Computed values

compound; symmetry; case; theory; remark; result; lab value
Gd3ScO6; Ia-3; -; r²SCAN; -; net spin moment 0.00 μB/atom; -
Gd2AuBi4; P-4m2; -; r2SCAN+rVV10; -; net spin moment 0.00 μB/atom; -
HfSe2S; P21/m; -; HSE06; -; computed Eg^dir 1.27 eV; -
zincblende ZnS; -; -; DD-RSH-CAM with spin-orbit coupling; -; computed band gap Eg 3.95 eV; band gap = 3.6 eV (β, 0 K)
Cs2PdAs2; Cmcm; -; r2SCAN+rVV10; -; net spin moment 0.00 μB/atom; -
Sr2Hf7O16; R-3; -; the Bethe-Salpeter equation (on r2SCAN's bands); -; "BSE-calculated electron–hole binding energy of the lowest-lying spin-singlet exciton 0.924 eV; ΔEST 36.3 meV; first bright exciton's oscillator strength in its most strongly absorbed polarisation 0.217 per nm³; total oscillator strength per unit volume of the lowest-energy bright exciton 0.14 per nm³; energy spacing from the lowest singlet exciton (S1) to the first nondark one 37 meV; energy separation from S1 to the first bright excitonic state 37 meV"; -
Cu(IO3)2; P21; -; r2SCAN+U; -; computed Eg^dir 2.26 eV; -
langasite-type Sr3Al3TaSi2O14; -; gap: HSE06, wavelength: 470, thickness: 500; r2SCAN with independent particles and HSE06's gap, where absorption reaches 1 per μm; by direct transitions alone, 0.05 eV above the indirect gap; threshold energy hν for an absorption coefficient of 1 per micron 6.51 eV; -
FeAl3Si2; I4cm; -; r²SCAN; -; "density ρ 3.74 g/cc; formation energy with respect to competing phases 38 meV per atom; atomization energy per atom 4.26 eV per atom; total density of states (TDOS) at EF 0.19 per eV per atom"; -
Ti6RhGa5; Immm; -; r²SCAN; the magnetic order is undecided; net spin moment 0.00 μB/atom; -
Ca2MgWO6; P21/c; -; r²SCAN; -; average volume per atom 11.6 Å^3/atom; volume = 11.60 Å³/atom (293 K, diffraction)
CaTiGeO5; C2/c; (100) slab; r²SCAN; -; surface energy 0.77 J m⁻²; -